ThCr2Si2-type LaCo₂P₂ in I4/mmm, no. 139, at 4 GPa | r²SCAN | average volume per atom: 15.4 Å3/atom
Zn3MoN4 in I-42m | HISS (remark: doubtful) | electron effective mass: 0.67 m₀
monoclinic ordered In₀.₅Ga₀.₂₅Al₀.₂₅Sb₀.₇₅P₀.₂₅ in Cm, no. 8 | GGA-PBEsol | average volume per atom: 29.3 Å3/atom
NbCu3 in Pm-3m | HSE12 (remark: without LO-TO splitting) | ω_max(Γ): 164 cm^-1
rhombohedral PbHgSe₂ in R3m, no. 160 | r2SCAN+rVV10 | calculated density: 7.255 g/cm^3 | mean NN distance: 2.703 Å | lattice constant a: 4.325 Å | average Pb-site bond length (4 nearest neighbors): 2.906 Å
Pb2GeSn in R-3m | TM | density of states within about 0.2 eV of the Fermi energy: 0.196 states/eV per atom
tetragonal YHf₂N₃ in I4/mmm, no. 139 | HSE (remark: without LO-TO splitting) | ω_max(Γ): 525 cm^-1
trigonal Y₃AgZn₂ in P3̄m1, no. 164 | r²SCAN | ab-plane electron-phonon resistivity at room temperature: 41.36 μΩ-cm | ρ_ph(300 K) along c: 53.91 μΩ-cm | λ_ep: 0.510 | electronic mean free path at room temperature: 3.567 nm
Ta3C2 in R-3m | PBEsol+SOC | density of states within about 0.2 eV of the Fermi energy: 0.295 states/eV per atom
La2Y2O in P4/mmm | BEEF-vdW | average volume per atom: 27.2 Å3/atom
orthorhombic iridium monoboride (IrB) in Pnma, no. 62 | optB88-vdW (remark: doubtful) | average volume per atom: 11.7 Å3/atom
rutile germanium dioxide in P4₂/mnm, no. 136 | DFT-LDA (remark: doubtful: it includes the strain energy of another functional's geometry) | enthalpy of formation: -2.04 eV/atom [measured: formation enthalpy = -580.2 kJ/mol (crII, 298.15 K)]
orthorhombic hafnium diselenide (HfSe₂) in Pbca, no. 61 | optB86b-vdW | calculated direct band gap: 0.874 eV [measured: HfSe2 (1T, P-3m1): smallest direct gap = 2.02 eV (reflectivity)]
rhombohedral HfTeHBr in R3m, no. 160 | MACE-MPA-0+D3(BJ) (machine-learned potential) (remark: without LO-TO splitting) | ω_max(Γ): 1055 cm^-1
NiAs-type beryllium telluride in P6₃/mmc, no. 194 | HSE (remark: doubtful: it includes the strain energy of another functional's geometry) | total energy per atom referenced to the zinc-blende (B3) structure: 550.1 meV atom⁻¹
CaAg2SiSe3S in P1 | r²SCAN | hole effective mass (harmonic mean over directions): 0.357 m₀ | highest Gamma-point phonon wavenumber of the calculated cell: 498.4 cm^-1